How well do first-principles methods describe C20H8F10O4 (P-1)?

Volume: calculated: r2SCAN+rVV10 10.32 Å³/atom | lab: 11.55 Å³/atom (203 K, diffraction)